nevskite (bismuth monoselenide) by HSE06 with spin-orbit coupling → theoretical band-gap energy 0.0 eV
Ba2WO5 in P1 by HSE06 → theoretical band-gap energy 4.4 eV [experiment: Ba2WO5 (Pnma): band gap = 3.9 eV (powder, UV-vis diffuse reflectance)]
tetragonal CoTa2B2 in #127 by r²SCAN → theoretical band-gap energy 0.0 eV
Mg3NiO4 in Pm-3m by HSE06 → theoretical band-gap energy 5.1 eV